ordered Ta1.5Nb0.5O5 [No. 6]
functional: PBEsol
E_f: -2.78 eV per atom

V3Si4As2 [C222], (001) surface, 19.3 Å film
functional: PBEsol
surface formation energy: 2.02 J/m2

CN2Zr3 [No. 139]
functional: PBEsol
E_f: -1.66 eV per atom

tetradymite-type Sb2SeTe2, two-dimensional structure, N = 2 layers
functional: HSEsol
electron affinity: 4.44 eV

AlO4RbSi [No. 173], neutral vacant Rb site (VRb), 42-atom cell, chemical potentials of the pure elements
functional: PET-OMat-S (machine-learned potential)
E_f: 3.63 eV

Cd2SeTe [P3m1], (11-20) surface, 6.8 Å film
functional: optB88-vdW
electron affinity: 4.13 eV

CuPt-ordered In0.5Ga0.5Sb [No. 160], (11-20) surface, 11.2 Å thick layer
functional: PBE0+D4
ionization potential (IP): 5.16 eV

Si7C4Ge3 [R3m]
functional: LDA
E_f: 0.30 eV per atom

ZrTaB2 [R-3m]
functional: PBE
frequency of the lowest Γ-point optical mode (negative values denote imaginary frequencies): 182.3 1/cm

ordered Hf0.5Zr0.5S2 [No. 12]
functional: r2SCAN+D3(BJ)
remark: doubtful
electron effective mass m*: 0.68 m0

zinc-blende AlSb, (110) surface, 6.6 Å thick layer
functional: revPBE+D3
remark: doubtful: the gap is so narrow that the bands may be crossed or inverted
theoretical VBM–CBM gap: 0.13 eV
lab value: bulk AlSb (sphalerite, F-43m): band gap = 1.58 eV (300 K, indirect)

HfMgN2 [No. 122], (110) surface, 3.4 Å thick layer
functional: PBE
electron affinity: 2.71 eV

AsGa6P2Sb3 [No. 157]
functional: PET-OMat-S (machine-learned potential)
E_f: -0.20 eV per atom

zinc-blende GaN [No. 216], (110) surface, 11.1 Å thick layer
functional: PBE0@PBE
electron affinity: 3.49 eV
lab value: GaN (P63mc): electron affinity = 4.1 eV

S2Sn [No. 227], (001) surface, 10.3 Å thick layer
functional: HSE06
electron affinity: 4.81 eV
lab value: S2Sn (2H polytype, hexagonal layered, P-3m1): electron affinity = 4.16 eV (single crystal, (001) face, 300 K, IPES and XPS secondary electron cut-off)

corundum O3V2 [No. 167], (0001) surface, 7.1 Å thick layer
functional: LDA
net magnetization: 0.00 μ_B/atom

hcp Li [No. 194], (0001) surface, 20.0 Å thick layer
functional: LDA
DOS within ~0.2 eV of EF: 0.513 states/eV per atom

CaMgSi [Pnma], (001) surface, 12.4 Å film
functional: LDA
ionization potential (IP): 2.81 eV

BiSb3Se2Te4 [No. 6], two-dimensional structure, N = 2 layers
functional: HSE06@PBE
theoretical VBM–CBM gap: 0.67 eV

AlCo2Si2 [No. 164], (11-20) surface, 7.8 Å thick layer
functional: PBEsol
DOS within ~0.2 eV of EF: 0.544 states/eV per atom

marcasite-type CrSb2, (001) surface, 6.3 Å thick layer
functional: PBEsol
remark: not the ground state
net magnetization: 1.07 μ_B/atom

FeSb2, (001) film, about 8 Å thick, with Cr for the outermost Fe
functional: AM05
work function: 3.90 eV

W2SSe3 [P3m1], N substituting for Se (site 2 of 3), 1 in 12
functional: rev-vdW-DF2
substitutional energy: 0.87 eV

SnSi2Ge3 [F222]
functional: GFN1-xTB (tight binding)
cell volume per atom: 24.5 Å^3/atom